Computed values

formula & space group & system & experimental value & functional & remark & result \\
\hline
orthorhombic cadmium orthosilicate & Pbam & - & - & optPBE-vdW & - & calculated smallest direct gap 0.938 eV \\
monoclinic Ge1 Li2 Se4 Sn1 & Cm & - & - & PBEsol & - & calculated smallest direct gap 1.515 eV \\
orthorhombic CZGS & Ama2 & -2% biaxial strain parallel to (001) & unstrained Cu2ZnGeS4 (Pmn21): smallest direct gap 2.38 eV (300 K, electrolyte electroreflectance) & PBEsol & - & calculated smallest direct gap 0.286 eV \\
monoclinic Ca2 O8 Pb3 & C2/m & - & - & TM & - & calculated smallest direct gap 1.581 eV \\
hexagonal Cu1 Se1 Tl1 & P63/mmc & - & - & HSE06 & - & calculated smallest direct gap 1.003 eV; median photon energy of the optical transitions 4.038 eV \\
cubic Ca1 La2 O4 & Fd-3m & at the lattice parameters of CaLu2O4 & - & MN15 & - & calculated smallest direct gap 6.606 eV \\
orthorhombic Mg3 Se2 Te1 & Immm & - & - & HSE06 & - & calculated smallest direct gap 1.542 eV; m_h* (harmonic average over directions) 0.461 mₑ \\
triclinic C17H10FN3O2 & P-1 & - & - & evGW0@r2SCAN & - & calculated smallest direct gap 4.367 eV \\
tetragonal Pb1 S8 Sr1 W2 & I-4 & - & - & GW (G0W0@r2SCAN) & - & calculated smallest direct gap 2.225 eV \\
orthorhombic La4 O8 Pt1 & Cmmm & - & - & GW (G0W0@r2SCAN) & - & calculated smallest direct gap 3.368 eV \\
NaAgTlAlS4 & I-4 & on the lattice of CuAgTlAlS4 & - & HSEsol & - & calculated smallest direct gap 2.533 eV \\
orthorhombic Cd1 O3 Sn2 & Pmn21 & - & - & rev-vdW-DF2 & - & calculated smallest direct gap 1.064 eV \\
monoclinic Br1 Cu1 H3 N1 & P21 & - & - & LDA & - & calculated smallest direct gap 1.030 eV \\
C16H10HgN4S4 & C2 & - & - & SCAN+rVV10 & - & calculated smallest direct gap 2.292 eV \\
chalcopyrite copper gallium disulfide & - & uniaxial [100] strain of +0.75% & unstrained CuGaS2 (chalcopyrite, I-42d): band gap 2.43 eV (direct) & r2SCAN & - & calculated smallest direct gap 1.246 eV \\
rhombohedral arsenous chloride & R-3 & at 8 gigapascals & - & N12 & - & calculated smallest direct gap 3.445 eV \\
monoclinic Ge1 Se3 & P21/m & +0.8% biaxial strain parallel to (001) & - & r2SCAN+rVV10 & doubtful: the gap is so narrow that the bands may be crossed or inverted & calculated smallest direct gap 0.354 eV \\
orthorhombic As1 Au1 Cs2 & Cmcm & - & - & TASK & - & calculated smallest direct gap 1.919 eV \\
cubic barium titanium oxide & Pm-3m & at the lattice parameters of BaTaO3 & unstrained BaTiO3 (Pm-3m): band gap 3.41 eV (thermal gap from high-temperature equilibrium conductivity (above 600 C), conductivity minimum vs PO2) & WC & - & calculated smallest direct gap 1.788 eV \\
monoclinic H10 N2 Si5 Te2 & C2/c & at 6 gigapascals & - & optB88-vdW & - & calculated smallest direct gap 1.951 eV \\
trigonal Hg1 S1 Se1 Zn1 & P3m1 & (10-10) biaxial strain, ε_∥ = -4.5%, ε_⊥ = 0 & - & evGW0@r2SCAN & - & calculated smallest direct gap 1.448 eV \\
alpha-PbO2-type SnO2 & Pbcn & - & SnO2 (Pbcn): band gap 3.74 eV (film, optical transmission) & TASK & - & calculated smallest direct gap 3.033 eV \\
monoclinic Cl6 Ga1 Tl1 & C2 & - & - & DD-r2SCANH & - & calculated smallest direct gap 4.939 eV; median photon energy of the optical transitions 10.92 eV \\
rhombohedral Al6 As3 Ga1 P4 & R3m & - & - & GW (G0W0@PBE) & - & calculated smallest direct gap 2.572 eV \\